First-principles data

We ran PBE on Mo2AsP (010) (Pmc21) (t_film = 12.8 Å) and found that its WF is 3.50 eV.
When B20 RuSi (001) (t_film = 7.1 Å) is calculated with PBE, the WF is 4.69 eV.
When B2 RuSc (110) (t_film = 9.1 Å) is calculated with PBE, the WF is 3.99 eV.
When Cl substituting for S in a sheet of WSSe (1 in 12) is calculated with r²SCAN (remark: doubtful), the WF is 3.53 eV.
We ran PBE on intermetallic TiNbRu2 (110) (P4/mmm) (t_film = 6.5 Å) and found that its WF is 4.21 eV.
In experiments on La (A3 (hexagonal), P63/mmc), the work function is 3.3 eV (thermionic emission). When hcp La (0001) (t_film = 14.9 Å) is calculated with r²SCAN, the WF is 3.19 eV.
We ran r²SCAN on the (001) surface of B11 ZrAg (P4/nmm) (19.6 Å film) and found that its WF is 4.03 eV.
We ran PW91 on the (110) surface of HfTiSi2 (P21/m) (6.0 Å film) and found that its WF is 3.09 eV.
When a (100)-oriented surface of CoP (cobalt phosphide) (Pnma) (t_film = 5.0 Å) is calculated with r²SCAN, the WF is 5.25 eV.
In the lab, TaS2 (P63/mmc) shows a work function of 5.6 eV. We ran PBE+D3(BJ) on a two-dimensional structure of 2H-TaS2 (N = 4 layers) and found that its WF is 5.94 eV.
We ran PBEsol on the (10-10) surface of ReRu (R-3m) (6.3 Å film) and found that its WF is 4.69 eV.
We ran PBE on a (11-20)-oriented surface of ScTaC2 (scandium tantalum carbide) (R-3m) (t_film = 7.9 Å) and found that its WF is 3.94 eV.